According to PBE+D3(BJ), rutile magnesium difluoride has a calculated largest spacing between adjacent energy levels near the Fermi level of 6.765 eV and a calculated HOMO-LUMO gap of 6.765 eV. As measured, it has an optical gap of 11.8 eV (single crystal, approximate one-photon absorption edge). At the LDA level, alpha-Si3N4 (space group P31c) shows a cell parameter a of 7.724 Å and a unit-cell parameter c of 5.599 Å. In experiments on it, a = 7.758, c = 5.623 Å (α, single crystal). At the r2SCAN level, the (11-20) surface of Al5N2P2As (space group R3m) (3.6 Å film) shows a VBM depth below vacuum of 5.65 eV. According to LDA, a (001) slab of manganese monoselenide (space group Fm$\bar{3}$m) (7.7 Å film) has a WF of 4.36 eV. According to PBEsol, a freestanding sheet of Bi$_{3}$Sb$_{3}$Se$_{3}$Te$_{2}$S$_{4}$ has a heat of formation of -0.25 eV/atom. At the PBEsol level, metallic silver (space group Im$\bar{3}$m) shows an average volume per atom of 16.8 Å3/atom. Experiment gives Ag (Fm-3m) a volume of 17.06 Å³/atom (diffraction). At the r2SCAN level, the (11-20) surface of 6R-CaSi2 (space group R-3m) (5.8 Å film) shows a N(E) within ~0.2 eV of E$_{F}$ of 0.416 states/eV per atom. According to PBE, a B atom occupying a Si lattice site (site 4 of 10) in Ge$_{2}$Si$_{5}$ (space group R3m) (1 in 30) has a calculated largest spacing between adjacent energy levels near the Fermi level of 0.511 eV and a calculated HOMO-LUMO gap of 0.000 eV. According to PBEsol, a (110) slab of L21 AuAgZn$_{2}$ (6.6 Å film) has a surface energy per unit area of 0.99 J m⁻². According to PET-MAD-S 1.6 (machine-learned potential), a (010) slab of Pt$_{2}$GeSi (space group Pmc2$_{1}$) (12.2 Å film) has a surface energy per unit area of 1.78 J m⁻². According to EAM (force field), a (110) slab of aluminium (7.1 Å film) has a surface energy per unit area of 1.04 J m⁻². In experiments on Al (Fm-3m), the mean surface energy is 1.14 J/m² (at 23-32% of melting temperature, possibly oxidized surface, void annealing). At the SevenNet-l3i5 (machine-learned potential) level, a (100) slab of In$_{4}$S$_{5}$Se (space group C2) (14.6 Å film) shows a surface energy per unit area of 0.29 J m⁻².